rhombohedral La2YScO6 (R3); r²SCAN; enthalpy of formation -3.8 eV per atom
cubic SmBi (Fm-3m); r²SCAN; enthalpy of formation -1.2 eV per atom [lab value: formation enthalpy -1.119 eV/atom (powder, 300 K, direct isoperibolic reaction calorimetry)]
monoclinic TlAg4CuSe3 (P2); r²SCAN; enthalpy of formation -0.2 eV per atom
triclinic Na3Fe2N4 (P-1); r²SCAN; enthalpy of formation -0.1 eV per atom
trigonal CaAl2Si2 (P-3m1), no spin; r²SCAN; enthalpy of formation -0.4 eV per atom
Mn3CrO8 (C2/m); r²SCAN+U; enthalpy of formation -1.9 eV per atom
monoclinic TlBaO2Br (C2/m); r²SCAN; enthalpy of formation -1.8 eV per atom
hexagonal Lu3Au2Al4 (P-62m); r²SCAN; enthalpy of formation -0.7 eV per atom
monoclinic Mg5Be2B12 (P2/m); PBE; enthalpy of formation -0.1 eV per atom
SrGdRu4P4 (P4/mmm); r²SCAN; enthalpy of formation -1.1 eV per atom
orthorhombic NiCrBO4 (Pnma); r²SCAN; enthalpy of formation -2.1 eV per atom
RbTaCl6 (F-43m); r²SCAN+rVV10; enthalpy of formation -1.9 eV per atom [lab value: RbTaCl6 (phase not stated): formation enthalpy -1363.9 kJ/mol, or -1.767 eV/atom (single crystal, 298 K)]
V3O7 (C2/m); r²SCAN; enthalpy of formation -2.5 eV per atom [lab value: V3O7 (C2/c): formation enthalpy -2327.9 kJ/mol (298 K)]
TlSbTe2 (R-3m); rev-vdW-DF2; enthalpy of formation -0.2 eV per atom
rhombohedral MgBe5N4 (R3m); HSEsol; enthalpy of formation -1.2 eV per atom
monoclinic Cu2PO4 (C2/c); r²SCAN; enthalpy of formation -1.5 eV per atom
cubic YRu2 (Fd-3m); r²SCAN; enthalpy of formation -0.3 eV per atom
NdIrSi (P213); PBE; enthalpy of formation -0.9 eV per atom
tetragonal KUAsS (P4/nmm); r²SCAN; enthalpy of formation -1.2 eV per atom
CrVF5 (C2/c); r²SCAN+U+rVV10; enthalpy of formation -3.0 eV per atom
cubic Cs2HgTiF6 (Fm-3m); r²SCAN+U; enthalpy of formation -3.1 eV per atom
tetragonal BiThTiTaO8 (I-4); r²SCAN; enthalpy of formation -3.0 eV per atom
hexagonal YNiAl (P-62m); r²SCAN; enthalpy of formation -0.6 eV per atom
CsKTlGa2 (I4/mmm); r²SCAN; enthalpy of formation -0.2 eV per atom
monoclinic LiLuO2 (P21/m); HSE06; enthalpy of formation -3.0 eV per atom
orthorhombic KGaH2 (Cmcm); r²SCAN; enthalpy of formation -0.3 eV per atom
hexagonal GdHS (P63/mmc); PBE; enthalpy of formation -1.5 eV per atom
Ta2VRe (P4/mmm); r²SCAN; enthalpy of formation -0.3 eV per atom
orthorhombic Mn2F5 (C2221); r²SCAN+U; enthalpy of formation -2.8 eV per atom
tetragonal ordered ZnTe0.8S0.2 (I-4m2); PBEsol; enthalpy of formation -0.5 eV per atom
orthorhombic ErAsTe (Pnma); r²SCAN; enthalpy of formation -1.3 eV per atom
trigonal Li2MgO2 (P-3m1); r²SCAN; enthalpy of formation -2.3 eV per atom